Experimentally, TaAl3 (I4/mmm) has a formation enthalpy of -95.3 kJ/mol (298 K, Knudsen effusion mass spectrometry). When D022 TaAl$_3$ is calculated with PBE, the energy of formation is -0.32 eV/atom. We ran PBEsol on trigonal VSiC$_2$ in P3m1, trigonal (on the lattice of MoSiC2) and found that its mean distance to the nearest neighbour is 1.926 Å and its mean distance from the V site to its 4 nearest neighbours is 1.987 Å. When trigonal ordered SnS$_{0.5}$Se$_{0.5}$Te in P3m1, trigonal is calculated with LDA (remark: doubtful: it includes the strain energy of another functional's geometry), the energy of formation is -0.07 eV/atom. We ran rigid-ion Morse (force field) on ZnSiO3 in Imm2 (+2% biaxial strain in the (010) plane, other dimensions held) and found that its energy relative to the unstrained cell is 10.46 meV/atom and its mean in-plane stress, positive in tension is 8.586 GPa. When hexagonal ordered W$_{0.125}$Mo$_{0.875}$N in P$\bar{6}$m2, hexagonal (-0.5% uniaxial strain along [0001]) is calculated with PET-OMat-S (machine-learned potential), the volume is 10.1 Å³/atom. When lautite (CuAsS) (+1% biaxial strain in the (010) plane, other dimensions held) is calculated with LDA, the density of states within about 0.4 eV of the Fermi level is 0.102 states/eV per atom, the energy relative to the unstrained cell is 2.220 meV/atom and the mean in-plane stress, positive in tension is 1.923 GPa. We ran GFN1-xTB (tight binding) on orthorhombic TiMo$_2$TaSe$_8$ in Pmm2, orthorhombic (remark: doubtful: it relaxed to a cell whose proportions differ from the given one's by over 8%) and found that its density of states within about 0.4 eV of the Fermi level is 0.667 states/eV per atom. In experiments on PtAl (P213), the formation enthalpy is -47.95 kcal/mol (298 K). When PtAl in R-3m is calculated with PBEsol, the energy of formation is -0.80 eV/atom. When tetragonal CdCl$_2$ in P4$_2$/mnm, tetragonal is calculated with LDA (VWN) (remark: doubtful: it includes the strain energy of another functional's geometry), the energy relative to the Pnnm structure is 6.18 meV/atom. We ran PBE+U on cubic LaMn$_4$Co$_3$O$_{12}$ in Im$\bar{3}$, cubic and found that its lattice constant a is 7.497 Å. In experiments on Zr (Im-3m), the volume is 23.72 Å³/atom (diffraction). We ran PBE on cubic Zr in Fm$\bar{3}$m, cubic and found that its volume is 23.2 Å³/atom. We ran PW91 on rhombohedral ordered Ge$_{0.75}$Si$_{0.25}$ in R3m, rhombohedral (-3% biaxial strain in the (10-10) plane) and found that its lowest optical phonon at the zone centre (negative if imaginary) is 58.50 cm⁻¹. When monoclinic TiMo$_2$SnS$_8$ in C2/m, monoclinic (+0.8% biaxial strain in the (001) plane) is calculated with BLYP, the density of states within about 0.4 eV of the Fermi level is 0.520 states/eV per atom. Experiment gives LaMnO3 (Pnma) a formation enthalpy of -2.954 eV/atom (298.15 K, experimental standard enthalpy). When rhombohedral LaMnO$_3$ in R$\bar{3}$c, rhombohedral is calculated with PBE, the energy of formation is -2.62 eV/atom. When EuGeP2 in P3m1 is calculated with r2SCAN, the mean Fermi velocity is 1.559 10⁵ m/s and the largest spin moment on one atom is 6.416 μB. We ran PBE on an ultrathin sheet of ordered SnS$_{1.25}$Te$_{0.5}$Se$_{0.25}$ and found that its density of states within about 0.2 eV of the Fermi level is 0.171 states/eV per atom.